Calculated properties

compound  space group  system  functional  remark  volume [Å3/atom]  experiment
FeSi2Ti2  P4/mbm  -  PET-OMat-S (machine-learned potential)  -  14.0  -
OsRh8Ru  P2/m  -3% biaxial strain in the (100) plane  PET-OMAD-S (machine-learned potential)  -  12.9  -
dolomite-type MgCdC2O6  R-3  -4.5% uniaxial strain along [11-20]  MACE-MPA-0 (machine-learned potential)  -  10.6  unstrained MgCdC2O6 (R-3): volume 10.30 Å³/atom (diffraction)
Sn4Ge4SeSTe6  P-1  -  PBEsol  -  26.9  -
AgNbWO6  P-421m  -  PET-OMAD-S (machine-learned potential)  -  12.7  -
CaGe2Rh3  P6/mmm  -  PBEsol  -  16.8  -
Pt2S4Se2Sn  P3m1  -0.75% biaxial strain in the (0001) plane  HSE06+D3  -  21.0  -
Ga2InSe2Te  P3m1  -  HSE06+D3  -  28.7  -
CrN4Nb2Ti  R3m  -  HSE06  doubtful  9.8  -
Ag  Fm-3m  -  r2SCAN  -  17.3  volume 17.06 Å³/atom (diffraction)
CaHf2KO6  Cmmm  -  r2SCAN  -  13.6  -
Mo5Cu  C2/m  -  r2SCAN  -  15.2  -
Pt2Se10Sn2Ti  P3m1  -  rev-vdW-DF2  -  23.1  -
C2GeN4  Pn-3m  -  r2SCAN  -  23.0  -
AlLa2LuO6  I4/m  -  PBEsol  -  12.5  -
Ge3Pu  Pm-3m  -  r2SCAN  not the ground state  19.2  -